Formula & Symmetry & System & Theory & Remark & Result & experimental value \\
\hline
trigonal Be4CdZn3Te8 & P3m1 & V_Te[0] center (site 6 of 8), 48-site supercell & r2SCAN meta-GGA & - & calculated widest band gap in the vicinity of the Fermi level 1.606 eV; calculated HOMO-LUMO gap 1.606 eV & - \\
Sr3Sn2O7 & Cmcm & Ge substituting for O (site 1 of 4), 1 in 14 & HISS & doubtful & calculated widest band gap in the vicinity of the Fermi level 1.119 eV & - \\
triclinic NbS2F2 & P-1 & V_Nb[0] center, 30-site supercell & PBEsol0 & doubtful & calculated widest band gap in the vicinity of the Fermi level 1.842 eV & - \\
rhombohedral ordered InP0.375As0.625 & R3m & - & r2SCAN0 & - & calculated widest band gap in the vicinity of the Fermi level 1.518 eV; calculated HOMO-LUMO gap 1.518 eV & - \\
Ga2AlBAs4 & P-42m & - & WC & - & calculated widest band gap in the vicinity of the Fermi level 0.626 eV; calculated HOMO-LUMO gap 0.626 eV & - \\
monoclinic YSc4In3N8 & C2/m & V_N[0] center (next to 2 In and 4 Sc), 32-site supercell & HSE06 hybrid DFT & - & calculated widest band gap in the vicinity of the Fermi level 1.277 eV; calculated HOMO-LUMO gap 0.000 eV & - \\
monoclinic LiRuBi2O6 & P2_1/c & - & HISS & not the ground state & calculated widest band gap in the vicinity of the Fermi level 2.063 eV; calculated HOMO-LUMO gap 2.063 eV; maximum spin magnetic moment on a single atom 1.869 μB & - \\
rhombohedral ordered Si3.5Ge1.5C2 & R3 & N_C center (site 2 of 2), with 12.5% nitrogen & r2SCAN+SOC & - & calculated widest band gap in the vicinity of the Fermi level 0.832 eV; calculated HOMO-LUMO gap 0.000 eV & - \\
monoclinic InGa2Al5P8 & Pm & - & DD-PBE0 & - & calculated widest band gap in the vicinity of the Fermi level 2.250 eV; calculated HOMO-LUMO gap 2.250 eV & - \\
cubic calcium pyrotantalate (Ca2Ta2O7) & Fd-3m & Bi_Ca center, sublattice concentration 1/8 & rev-vdW-DF2 & - & calculated widest band gap in the vicinity of the Fermi level 2.380 eV; calculated HOMO-LUMO gap 0.000 eV & - \\
triclinic InGa2Al3P6 & P1 & Ge_Ga center, sublattice concentration 1/6 & GGA-PBEsol & - & calculated widest band gap in the vicinity of the Fermi level 1.336 eV; calculated HOMO-LUMO gap 0.000 eV & - \\
BaH2O7Cl2 & C2/c & Se substituting for Cl, 1 in 4 & DD-PBE0 & - & calculated widest band gap in the vicinity of the Fermi level 4.778 eV; calculated HOMO-LUMO gap 4.480 eV; total spin magnetic moment of the cell 1 μB; maximum spin magnetic moment on a single atom 0.218 μB & - \\
K2ScBiTe4 & P2/m & P substituting for Te (next to 2 Bi, 3 K and 1 Sc), 1 in 16 & r2SCAN+rVV10 & - & calculated widest band gap in the vicinity of the Fermi level 1.642 eV; calculated HOMO-LUMO gap 0.000 eV & - \\
trigonal ScGeSb3Te7 & P3m1 & - & DFT-LDA & - & calculated widest band gap in the vicinity of the Fermi level 0.379 eV; calculated HOMO-LUMO gap 0.379 eV & - \\
In4Ga4P3As5 & P3m1 & Al substituting for Ga (site 3 of 4), 1 in 12 & HSE06 hybrid DFT & - & calculated widest band gap in the vicinity of the Fermi level 0.681 eV; calculated HOMO-LUMO gap 0.681 eV & - \\
orthorhombic ordered Cd0.75Hg0.25Se & Pmn2_1 & S_Se center (site 1 of 3), sublattice concentration 1/16 & r2SCAN+D3(BJ) & - & calculated widest band gap in the vicinity of the Fermi level 0.678 eV; calculated HOMO-LUMO gap 0.678 eV & - \\
rhombohedral calcium metastannate (CaSnO3) & R-3 & Sc_Sn center, with 25% scandium & HSE06 hybrid DFT & - & calculated widest band gap in the vicinity of the Fermi level 4.338 eV; calculated HOMO-LUMO gap 0.150 eV; total spin magnetic moment of the cell 1 μB; maximum spin magnetic moment on a single atom 0.199 μB & undoped CaSnO3 (R-3): band gap = 4.4 eV (powder, optical absorption) \\
RbKSc2S4 & P-6m2 & neutral S vacancy (site 1 of 2), 32-atom cell & GGA-PBEsol & - & calculated widest band gap in the vicinity of the Fermi level 1.247 eV; calculated HOMO-LUMO gap 0.000 eV & - \\
monoclinic B5As3Sb2 & C2 & - & rev-vdW-DF2 & - & calculated widest band gap in the vicinity of the Fermi level 1.012 eV; calculated HOMO-LUMO gap 1.012 eV & - \\
orthorhombic MgCd2Se3 & Imm2 & - & GGA-PBEsol & - & calculated widest band gap in the vicinity of the Fermi level 1.084 eV; calculated HOMO-LUMO gap 1.084 eV & - \\
cubic zirconium pyrovanadate & Pa-3 & Pt_Zr center, sublattice concentration 1/4 & r2SCAN meta-GGA & - & calculated widest band gap in the vicinity of the Fermi level 1.992 eV; calculated HOMO-LUMO gap 1.992 eV & undoped ZrV2O7 (Pa-3): optical gap = 2.05 eV (ceramic, 298 K, UV-vis absorption) \\
monoclinic MgCu2SiSe3Te & Cm & Ga_Si center, sublattice concentration 1/4 & HSE06 hybrid DFT & - & calculated widest band gap in the vicinity of the Fermi level 1.665 eV; calculated HOMO-LUMO gap 0.000 eV & - \\
Bi2OS2 & P4/nmm & Te substituting for S (4-fold site), 25% Te & r2SCAN+D3(BJ) & doubtful & calculated widest band gap in the vicinity of the Fermi level 0.774 eV; calculated HOMO-LUMO gap 0.774 eV & Bi2OS2 (P4/nmm): optical gap = 0.99 eV (from a Tauc plot that assumes a direct transition, at an unstated temperature, by diffuse reflectance, on a powder) \\
orthorhombic germanium(II) fluoride (GeF2) & P2_12_12_1 & Sn_Ge center, with 6.25% tin & r2SCAN+rVV10 & - & calculated widest band gap in the vicinity of the Fermi level 4.347 eV; calculated HOMO-LUMO gap 4.347 eV & - \\
monoclinic CsGaSe2 & C2/c & - & r2SCAN+D3(BJ)-ATM & - & calculated widest band gap in the vicinity of the Fermi level 2.959 eV; calculated HOMO-LUMO gap 2.959 eV & - \\
BaO3 & Aea2 & P substituting for O (5-fold site), 8.33% P & RS-DDH & - & calculated widest band gap in the vicinity of the Fermi level 3.382 eV; calculated HOMO-LUMO gap 3.382 eV; total spin magnetic moment of the cell 1 μB; maximum spin magnetic moment on a single atom 0.118 μB & - \\
Rb3FeO3 & C2/m & N substituting for O (5-fold site), 1 in 12 & HSE06 hybrid DFT & - & calculated widest band gap in the vicinity of the Fermi level 1.825 eV; calculated HOMO-LUMO gap 1.825 eV; total spin magnetic moment of the cell 1 μB; maximum spin magnetic moment on a single atom 3.850 μB & - \\
monoclinic Tl2BiAsTe4 & P2/m & Sn_As center, sublattice concentration 1/4 & HSE06 hybrid DFT & - & calculated widest band gap in the vicinity of the Fermi level 0.400 eV; calculated HOMO-LUMO gap 0.000 eV & - \\
rhombohedral BaPb2C2O6F2 & R-3m & - & r2SCAN+D3(BJ) & - & calculated widest band gap in the vicinity of the Fermi level 4.742 eV; calculated HOMO-LUMO gap 4.742 eV & - \\
monoclinic sulfur(VI) oxide (SO3) & P2_1/c & Sb_S center, with 12.5% antimony & HSE06+D3 & doubtful & calculated widest band gap in the vicinity of the Fermi level 2.372 eV & - \\
beta-Y2Si2O7 & C2/m & Ag substituting for Y, 25% Ag & r2SCAN meta-GGA & - & calculated widest band gap in the vicinity of the Fermi level 3.781 eV; calculated HOMO-LUMO gap 0.382 eV & - \\
orthorhombic Na2GaI3 & Immm & - & PBE0 & - & calculated widest band gap in the vicinity of the Fermi level 3.916 eV; calculated HOMO-LUMO gap 3.916 eV & - \\